DFT results

Within DFT-LDA, CaIrO3 (calcium iridium oxide) [P6_322] is found to have an atomic volume of 13.0 Å3/atom. As measured, CaIrO3 (Cmcm) has a volume of 11.31 Å³/atom (205 K, diffraction).

Within PET-OMAD-S (machine-learned potential), Ca3LaSe4 (calcium lanthanum selenide) [Cmmm] (-2.25% uniaxial strain along [010]) is found to have an atomic volume of 25.4 Å3/atom.